Simulation summary

PBE predicts that Cd<sub>2</sub>SSe (Pm) (-0.5% uniaxial strain along [100]) has a hole mass (harmonic mean over directions) of 0.271 m_e. PBE+D3(BJ) predicts that ZrPtSSe3 (P3m1) has a volume of 21.8 Å³/atom. PBE gives RhTe<sub>2</sub> (Pnnm) (-0.5% uniaxial strain along [010]) (remark: doubtful: the average over energy may be far from the value at the Fermi level itself, and can even change the other way) a density of states within about 0.2 eV of the Fermi level of 0.765 states/eV per atom. LDA gives HfVS4 (C2/m) (spins ferromagnetic) a net magnetic moment of 0.11 μB/atom. PW91 predicts that Sc<sub>2</sub>MnS<sub>4</sub>Cl<sub>2</sub> (I4/mmm) (+0.75% shear strain between [110] and [001]) has a density of states within about 0.2 eV of the Fermi level of 0.547 states/eV per atom and a largest spin moment on one atom of 3.259 μB. r2SCAN predicts that TiNi<sub>2</sub>Au (Fm-3m) has a theoretical band gap of 0.00 eV. PBE gives Sc<sub>3</sub>AlGaN<sub>5</sub> (Imm2) (+2.25% biaxial strain in the (010) plane, other dimensions held) an energy relative to the unstrained cell of 15.65 meV/atom and a mean in-plane stress, positive in tension of 9.872 GPa. r2SCAN predicts that W<sub>3</sub>MoO<sub>12</sub> (I4mm) (+1.6% uniaxial strain along [001], other dimensions held) has a theoretical band gap of 0.68 eV. MACE-MPA-0 (machine-learned potential) predicts that Lu<sub>2</sub>YSc<sub>3</sub>O<sub>9</sub> (P3m1) has a formation energy of -3.63 eV/atom. PBEsol+U gives HfSi<sub>3</sub>O<sub>8</sub> (C222) a mean electron effective mass of 2.01 m_e. r2SCAN+D3(BJ) gives alpha-Bi<sub>2</sub>SeO<sub>5</sub> a longest distance from O to its first shell of neighbours of 2.438 Å. PBE gives NiAl (P2<sub>1</sub>3) a formation energy of -0.63 eV/atom. In experiments on NiAl (Pm-3m), the formation enthalpy is -0.6141 eV/atom (298 K). PBE predicts that SrBiO<sub>2</sub>I (Cmcm) (+0.5% biaxial strain in the (010) plane) has an energy relative to the unstrained cell of 0.395 meV/atom and a mean in-plane stress, positive in tension of 0.523 GPa. PBEsol predicts that BaTiCO (P3m1) (remark: doubtful) has a mean electron effective mass of 1.39 m_e. PBE gives matlockite-type BaFCl (P4/nmm) a hole mass (harmonic mean over directions) of 1.712 m_e. PBEsol predicts that MnFeCoPt (Pmm2) has a density of 12.55 g/cm³, a mean distance to the nearest neighbour of 2.457 Å, a lattice constant a of 2.626 Å, a lattice constant b of 3.524 Å, a lattice constant c of 5.217 Å and a mean distance from the Pt site to its 12 nearest neighbours of 2.619 Å. r2SCAN predicts that Ga<sub>2</sub>Al<sub>3</sub>P<sub>2</sub>As<sub>3</sub> (R3m) (remark: doubtful: it includes the strain energy of another functional's geometry) has a formation energy of -0.58 eV/atom. r2SCANh predicts that Sr<sub>2</sub>HfPbO<sub>6</sub> (P4/m) has a theoretical band gap of 2.37 eV. PBE predicts that Hf<sub>2</sub>ZrTi<sub>3</sub>H<sub>6</sub> (Pm) (+2.4% uniaxial strain along [001]) has a longest distance from H to its first shell of neighbours of 2.405 Å and a mean transverse strain of -0.678 %. PBE predicts that Mn<sub>7</sub>Zn<sub>6</sub>Ge<sub>2</sub> (Fd-3m) has a largest spin moment on one atom of 3.010 μB. SevenNet-0 (machine-learned potential) predicts that Sr<sub>2</sub>RuNbO<sub>6</sub> (P4/mmm) has a lowest optical phonon at the zone centre (negative if imaginary) of 56.70 cm⁻¹. HSE06@PBE predicts that Mg<sub>3</sub>CdZn<sub>2</sub>Se<sub>6</sub> (P3m1) (on the lattice of Mg3CdZn2S6) has a theoretical band gap of 2.64 eV. r2SCAN predicts that CaSrTi2O6 (P4/mmm) (at 6 GPa) has a mean electron effective mass of 0.58 m_e. MACE-MPA-0 (machine-learned potential) gives HfGeTiO<sub>6</sub> (Imm2) a formation energy of -2.59 eV/atom. LDA+U gives Hf<sub>3</sub>VS<sub>8</sub> (P-3m1) (-1% biaxial strain in the (0001) plane) a largest spin moment on one atom of 1.670 μB. LDA predicts that ZnSiO<sub>3</sub> (C2/m) (+1% uniaxial strain along [010]) has a theoretical smallest direct gap of 2.633 eV. r2SCAN gives a sheet of LaYGeI<sub>2</sub> (-0.75% biaxial strain in its plane) a theoretical band gap of 0.54 eV. PBE+D3(BJ) predicts that Sb<sub>2</sub>S<sub>3</sub> (R-3m) (-0.5% biaxial strain in the (0001) plane) has a volume of 23.5 Å³/atom. When unstrained Sb2S3 (Pnma) is measured, the volume is 24.38 Å³/atom (293 K, diffraction). PBE predicts that IrPtGeSi (Pm) has a shortest distance from Si to its first shell of neighbours of 2.401 Å and a longest distance from Si to its first shell of neighbours of 2.915 Å. r2SCAN+rVV10 gives InGaPSb (Cm) a density of 5.197 g/cm³, a mean distance to the nearest neighbour of 2.494 Å, a lattice constant a of 15.74 Å, a lattice constant b of 4.213 Å, a lattice constant c of 7.323 Å and a β of the conventional cell of 117.4 °. r2SCAN gives SnHgSeTe (Pmm2) (+1.5% uniaxial strain along [010]) a longest distance from Se to its first shell of neighbours of 2.928 Å and a mean transverse strain of -0.573 %. r2SCAN gives NaV<sub>2</sub>O<sub>5</sub> (Cmcm) a largest spin moment on one atom of 0.584 μB.